Simulation summary

Calculations on Zn3VO5 (Pca21) with r2SCAN+U (remark: the magnetic order is undecided) yield a magnetic moment of 0.11 μB/atom.

With DFT (PBEsol), we obtain for Ti3CrCo4Si4 (Pm) a shear modulus of 114 GPa and a Young's modulus of 286 GPa.

Calculations on B20 RhSi (P213) with r2SCAN meta-GGA yield a density of 8.48 g/cm³, a cohesive energy of 5.86 eV/atom and a states at Fermi level of 0.119 per eV per atom. Experimentally, it has a density of 8.5 g/cm³ (B20, X-ray density).

Calculations on InTi₄N₅ (indium titanium nitride) (P3̄m1) with r2SCAN meta-GGA yield a formation energy of -1.55 eV/atom.

Calculations on intermetallic Cs₈HgTl₄In₆ (R3̄) (no spin) with r2SCAN+rVV10 yield a formation energy of -0.25 eV/atom.

With r2SCAN+rVV10, we obtain for stannous nitride (P3̄m1) a formation energy of 0.07 eV/atom.

With r2SCAN meta-GGA, we obtain for AlZr3N5 (Cmcm) a volume of 11.4 Å³/atom.

Calculations on HgCdO₂ (mercury cadmium oxide) (C2/m) with r2SCAN+rVV10 yield a volume of 15.0 Å³/atom. As measured, HgCdO2 (C2/m) has a volume of 15.04 Å³/atom (diffraction).